formula; symmetry; theory; remark; average volume per atom [Å3/atom]; measured
Lu₃ScCS₃; #38; PBEsol; -; 17.5; -
VTe₂H; #160; HSE06+D3; -; 18.1; -
Mn5ZnGa4; P4/mmm; PET-OMat-S (machine-learned potential); -; 13.5; -
HoRh2B2C; I4/mmm; PET-OMat-S (machine-learned potential); not the ground state; 12.3; -
KAgHfS₃; #63; PET-OMat-S (machine-learned potential); -; 23.3; -
MgTiZn₂; #225; r²SCAN; -; 15.9; -
chalcopyrite CuGaS₂; -; MACE-MPA-0+D3(BJ) (machine-learned potential); -; 18.5; volume 18.75 Å³/atom (diffraction)
IrCo₄Al₅; #123; MACE-MPA-0 (machine-learned potential); -; 12.0; -
InAl₂As₃; #9; PBEsol; -; 24.4; -
IrNiSi; #129; TM; -; 12.2; -
Ca₄RuO₆; #167; r²SCAN; -; 12.8; -
In₄Ga₃Te₆Se; #2; PBEsol; -; 26.5; -
Cd4Hg6Se4TeS5; Pm; PBEsol; -; 27.5; -
Al₂CS; #122; PBEsol; -; 15.2; -
pyrite-type SnO2; Pa-3; vdW-DF3-opt1; -; 11.2; SnO2 (P42/mnm): volume 11.92 Å³/atom (diffraction)
SrTe; #194; PET-OMAD-S (machine-learned potential); -; 36.5; -